First-principles data

| Compound | Space group | Case | Functional | Result | measured |
|---|---|---|---|---|---|
| monoclinic AgZnInSe3 | Cm, monoclinic | - | HSE06 | calculated band gap 0.92 eV | - |
| orthorhombic HfO2 | Pmn21, orthorhombic | (100)-oriented surface, 5.1 Å film | HSE06 | calculated smallest direct gap 4.340 eV | bulk HfO2 (monoclinic, P21/c): smallest direct gap = 5.61 eV (powder, 300 K, diffuse reflectance) |